DFT results

PET-OMat-S (machine-learned potential) gives KLi3AgNBr2 in R3m a volume of 20.6 Å³ per atom.
DFT (r2SCAN) predicts that alpha-cristobalite GeO2 has a volume of 14.7 Å³ per atom. When GeO2 (P42/mnm) is measured, the volume is 9.26 Å³/atom (diffraction).
mBEEF gives trigonal CuSrLiF6 in P312, #149 a volume of 13.3 Å³ per atom.
DFT (PBEsol) gives monoclinic AlLaSeS in Pm, #6 (ε_biax = +0.8% in the (001) plane) a volume of 23.1 Å³ per atom.
rVV10 predicts that monoclinic Se in C2/m, #12 has a volume of 28.8 Å³ per atom. As measured, Se (P21/c) has a volume of 30.28 Å³/atom (diffraction).
PET-OMat-S (machine-learned potential) predicts that RhCuAs in F-43m has a volume of 15.6 Å³ per atom.
DFT (PBEsol) predicts that tetragonal Mg5SeTe4 in I-4m2, #119 (ε_biax = -1% in the (001) plane) has a volume of 31.6 Å³ per atom.
r2SCAN+rVV10 gives orthorhombic Zn3Cd2Se5 in Imm2, #44 a volume of 24.6 Å³ per atom.